DFT results

DFT (r2SCAN) gives CoRhO(PO4) in C2/c a volume of 11.1 Å3/atom.
DFT (r2SCAN) gives V2As in Pmmn a volume of 14.4 Å3/atom.
r2SCAN+rVV10 predicts that K2BaPt2Te4 in Immm has a volume of 31.9 Å3/atom.
DFT (PBE) gives HfO2 in I4/mmm a volume of 9.8 Å3/atom. Experimentally, HfO2 (P21/c) has a volume of 11.53 Å³/atom (diffraction).